DFT results

KTaSe3 (space group Pm-3m) by r2SCAN => volume per atom 26.3 Å³ per atom
3C-SiC, uniaxial [110] strain of -2% by PBEsol => K0 234 GPa; vs observed: unstrained SiC (β, F-43m): bulk modulus 220 GPa
VFeBi (space group F-43m) by PBEsol => K0 157 GPa
Ag2S (space group Pn-3m) by PET-MAD-S 1.6 (machine-learned potential) => volume per atom 26.6 Å³ per atom; vs observed: Ag2S (P21/c): volume 17.97 Å³/atom (diffraction)
Hf2Ge (space group I4/mcm), (001) plane strained biaxially by +1.5% by PBEsol => density of states within about 0.2 eV of the Fermi energy 0.398 states/eV per atom, directionally averaged bare plasma frequency 3.656 eV, ab-plane unscreened plasma frequency 2.716 eV, intraband plasma frequency ωp (E ∥ c) 5.036 eV, directionally averaged resistivity–mean free path product 18.59 10⁻¹⁶ Ω m², resistivity–mean free path product in the basal plane 30.86 10⁻¹⁶ Ω m²
AlBN2 (space group P3m1) by PBE+D4 => volume per atom 8.2 Å³ per atom
WTaCuAl5 (space group P4/mmm) by revPBE => density of states within about 0.2 eV of the Fermi energy 0.372 states/eV per atom
AlTaC2 (space group R-3m) by PBE => volume per atom 10.5 Å³ per atom
Rb3AgBr4 (space group Pm-3m) by PET-OMAD-S (machine-learned potential) => heat of formation -1.36 eV per atom
TaGaN2 (space group P3m1) by MACE-MPA-0 (machine-learned potential) (remark: without LO-TO splitting) => ω_max(Γ) 601 cm-1
L12 ScAl3 by PBEsol => volume per atom 16.9 Å³ per atom
GaAlN2 (space group P4/mmm) by GW (G₀W₀@PBEsol) => calculated band-gap energy 2.36 eV